## RbBi3O4I2 [No. 38]
r²SCAN shifted to the HSE06 gap with spin–orbit coupling results
refractive index at long wavelengths: 2.38
electronic permittivity: 5.68
refractive index at 589 nm: 2.65
birefringence at long wavelengths: 0.217
birefringence at 589 nm: 0.379
onset of direct absorption at 1 per μm: 2.26 eV

## CsMg4SbP2 [No. 123]
r²SCAN+rVV10 shifted to the HSE06 gap results
refractive index at long wavelengths: 2.64
electronic permittivity: 6.96
refractive index at 589 nm: 2.93
birefringence at long wavelengths: 0.002
birefringence at 589 nm: 0.021
onset of direct absorption at 1 per μm: 2.10 eV

## Sr2SnO2Se2 [C2/m]
r²SCAN shifted to the HSE06 gap results
refractive index at long wavelengths: 2.29
electronic permittivity: 5.24
refractive index at 589 nm: 2.42
birefringence at long wavelengths: 0.252
birefringence at 589 nm: 0.334
Abbe number: 12

## LiPdF5 [No. 15]
r²SCAN shifted to the HSE06 gap results
refractive index at long wavelengths: 1.75
electronic permittivity: 3.08
refractive index at 589 nm: 1.83
birefringence at long wavelengths: 0.079
birefringence at 589 nm: 0.151
onset of direct absorption at 1 per μm: 2.69 eV

## Sb4Te3Se3 [No. 8]
r²SCAN+rVV10 shifted to the HSE06 gap results
refractive index at long wavelengths: 5.46
electronic permittivity: 29.9
refractive index at 589 nm: 5.33
birefringence at long wavelengths: 0.572
birefringence at 589 nm: 1.640
onset of direct absorption at 1 per μm: 0.59 eV

## NbV5(PO4)6 [No. 1]
r²SCAN+U shifted to the HSE06 gap results
refractive index at long wavelengths: 1.85
electronic permittivity: 3.42
refractive index at 589 nm: 2.02
birefringence at long wavelengths: 0.119
birefringence at 589 nm: 0.296
onset of direct absorption at 1 per μm: 2.07 eV

## C17H10N4O5 [No. 15]
r²SCAN+rVV10 shifted to the HSE06 gap results
refractive index at long wavelengths: 1.97
electronic permittivity: 3.87
refractive index at 589 nm: 2.09
birefringence at long wavelengths: 0.479
birefringence at 589 nm: 0.574
Abbe number: 7.3

## KTlUO4 [No. 107]
r²SCAN shifted to the HSE06 gap results
refractive index at long wavelengths: 2.02
electronic permittivity: 4.08
refractive index at 589 nm: 2.08
birefringence at long wavelengths: 0.047
birefringence at 589 nm: 0.034
Abbe number: 24

## RbPu2Cl7 [No. 65]
r²SCAN+rVV10 shifted to the HSE06 gap results
refractive index at long wavelengths: 1.69
electronic permittivity: 2.86
refractive index at 589 nm: 1.71
birefringence at long wavelengths: 0.028
birefringence at 589 nm: 0.033
Abbe number: 38
experiment: RbPu2Cl7 (phase not stated): refractive index 1.8 (at 589 nm)

## Cu2InGaS4 [No. 82]
r²SCAN shifted to the HSE06 gap results
refractive index at long wavelengths: 2.62
electronic permittivity: 6.89
refractive index at 589 nm: 2.88
birefringence at long wavelengths: 0.022
birefringence at 589 nm: 0.054
onset of direct absorption at 1 per μm: 1.72 eV

## Fr2NaCmI6 [Fm-3m]
r²SCAN+rVV10 shifted to the HSE06 gap results
refractive index at long wavelengths: 1.87
electronic permittivity: 3.49
refractive index at 589 nm: 1.92
Abbe number: 25
onset of direct absorption at 1 per μm: 4.28 eV
computed onset above band gap: 0.12 eV

## Tl2ICl [No. 160]
r²SCAN shifted to the HSE06 gap with spin–orbit coupling results
refractive index at long wavelengths: 2.32
electronic permittivity: 5.39
refractive index at 589 nm: 2.52
birefringence at long wavelengths: 0.132
birefringence at 589 nm: 0.184
onset of direct absorption at 1 per μm: 2.70 eV

## CuGa5S8 [No. 111]
r²SCAN shifted to the HSE06 gap results
refractive index at long wavelengths: 2.42
electronic permittivity: 5.85
refractive index at 589 nm: 2.56
birefringence at long wavelengths: 0.077
birefringence at 589 nm: 0.105
onset of direct absorption at 1 per μm: 2.48 eV

## magnesium orthovanadate [No. 64]
r²SCAN shifted to the HSE06 gap results
refractive index at long wavelengths: 1.98
electronic permittivity: 3.93
refractive index at 589 nm: 2.03
birefringence at long wavelengths: 0.046
birefringence at 589 nm: 0.049
Abbe number: 27

## SrPdO(AsO4) [C2/c]
r²SCAN shifted to the HSE06 gap results
refractive index at long wavelengths: 2.82
electronic permittivity: 7.97
birefringence at long wavelengths: 2.180
birefringence at 589 nm: 0.279
onset of direct absorption at 1 per μm: 1.59 eV
computed onset above band gap: 0.12 eV

## CsBe2MoF8 [No. 148]
r²SCAN+U shifted to the HSE06 gap results
refractive index at long wavelengths: 1.47
electronic permittivity: 2.15
refractive index at 589 nm: 1.48
birefringence at long wavelengths: 0.003
birefringence at 589 nm: 0.003
Abbe number: 74

## Li2Ag3PuO6 [No. 12]
r²SCAN shifted to the HSE06 gap results
refractive index at long wavelengths: 2.64
electronic permittivity: 6.98
refractive index at 589 nm: 3.42
birefringence at long wavelengths: 0.113
birefringence at 589 nm: 0.543
onset of direct absorption at 1 per μm: 2.05 eV

## KRuCl4 [No. 2]
r²SCAN+rVV10 shifted to the HSE06 gap results
refractive index at long wavelengths: 2.02
electronic permittivity: 4.07
refractive index at 589 nm: 2.10
birefringence at long wavelengths: 0.186
birefringence at 589 nm: 0.314
onset of direct absorption at 1 per μm: 1.89 eV

## Pb2ZnF6 [P42/ncm]
r²SCAN shifted to the HSE06 gap results
refractive index at long wavelengths: 1.75
electronic permittivity: 3.05
refractive index at 589 nm: 1.77
birefringence at long wavelengths: 0.022
birefringence at 589 nm: 0.023
Abbe number: 49

## In2SiF6 [No. 69]
r²SCAN+rVV10 shifted to the HSE06 gap results
refractive index at long wavelengths: 1.84
electronic permittivity: 3.39
refractive index at 589 nm: 1.93
birefringence at long wavelengths: 0.187
birefringence at 589 nm: 0.277
Abbe number: 12

## U2CmO6 [Cc]
r²SCAN+U shifted to the HSE06 gap results
refractive index at long wavelengths: 2.34
electronic permittivity: 5.47
refractive index at 589 nm: 2.55
birefringence at long wavelengths: 0.122
birefringence at 589 nm: 0.342
onset of direct absorption at 1 per μm: 1.73 eV

## Li3TlMg4F12 [Im-3]
r²SCAN shifted to the HSE06 gap results
refractive index at long wavelengths: 1.52
electronic permittivity: 2.30
refractive index at 589 nm: 1.53
Abbe number: 55
onset of direct absorption at 1 per μm: 6.95 eV
computed onset above band gap: 0.10 eV

## RaPb3Se4 [Cmmm]
r²SCAN shifted to the HSE06 gap with spin–orbit coupling results
refractive index at long wavelengths: 3.74
electronic permittivity: 14.0
refractive index at 589 nm: 4.38
birefringence at long wavelengths: 0.036
birefringence at 589 nm: 0.155
onset of direct absorption at 1 per μm: 0.81 eV

## PbCd2O4 [Pbam]
r²SCAN shifted to the HSE06 gap results
refractive index at long wavelengths: 2.28
electronic permittivity: 5.22
refractive index at 589 nm: 2.57
birefringence at long wavelengths: 0.037
birefringence at 589 nm: 0.121
onset of direct absorption at 1 per μm: 1.90 eV

## LaAlO3 [P-1]
r²SCAN shifted to the HSE06 gap results
refractive index at long wavelengths: 1.84
electronic permittivity: 3.40
refractive index at 589 nm: 1.87
birefringence at long wavelengths: 0.034
birefringence at 589 nm: 0.035
Abbe number: 47
experiment: LaAlO3 (perovskite, R-3c): electronic permittivity 4.51 (single crystal, FTIR reflectivity with factorized TO-LO fit); LaAlO3 (phase not stated): refractive index 4.98 (at 299792 nm, at 1 THz)

## Ba3Si2 [No. 96]
r²SCAN shifted to the HSE06 gap results
refractive index at long wavelengths: 4.48
electronic permittivity: 20.0
refractive index at 589 nm: 3.89
birefringence at long wavelengths: 0.143
birefringence at 589 nm: 0.547
onset of direct absorption at 1 per μm: 0.77 eV

## PbYbF7 [No. 4]
r²SCAN shifted to the HSE06 gap results
refractive index at long wavelengths: 1.49
electronic permittivity: 2.23
refractive index at 589 nm: 1.50
birefringence at long wavelengths: 0.018
birefringence at 589 nm: 0.019
Abbe number: 77

## calcium telluride [No. 194]
r²SCAN shifted to the HSE06 gap with spin–orbit coupling results
refractive index at long wavelengths: 2.40
electronic permittivity: 5.77
refractive index at 589 nm: 2.58
birefringence at long wavelengths: 0.026
birefringence at 589 nm: 0.023
onset of direct absorption at 1 per μm: 2.82 eV

## Y6IrBr10 [No. 2]
r²SCAN+rVV10 shifted to the HSE06 gap results
refractive index at long wavelengths: 2.62
electronic permittivity: 6.87
refractive index at 589 nm: 2.45
birefringence at long wavelengths: 0.291
birefringence at 589 nm: 0.430
onset of direct absorption at 1 per μm: 0.58 eV

## CdAsSe2Cl [No. 12]
r²SCAN+rVV10 shifted to the HSE06 gap results
refractive index at long wavelengths: 3.03
electronic permittivity: 9.20
refractive index at 589 nm: 3.69
birefringence at long wavelengths: 0.805
birefringence at 589 nm: 1.468
onset of direct absorption at 1 per μm: 2.02 eV

## WMo3S8 [No. 187]
r²SCAN+rVV10 shifted to the HSE06 gap results
refractive index at long wavelengths: 3.43
electronic permittivity: 11.7
refractive index at 589 nm: 4.35
birefringence at long wavelengths: 0.777
birefringence at 589 nm: 1.745
onset of direct absorption at 1 per μm: 2.08 eV

## digallium pentatelluride [No. 87]
r²SCAN+rVV10 shifted to the HSE06 gap results
refractive index at long wavelengths: 3.63
electronic permittivity: 13.1
refractive index at 589 nm: 5.18
birefringence at long wavelengths: 0.733
birefringence at 589 nm: 1.988
onset of direct absorption at 1 per μm: 1.62 eV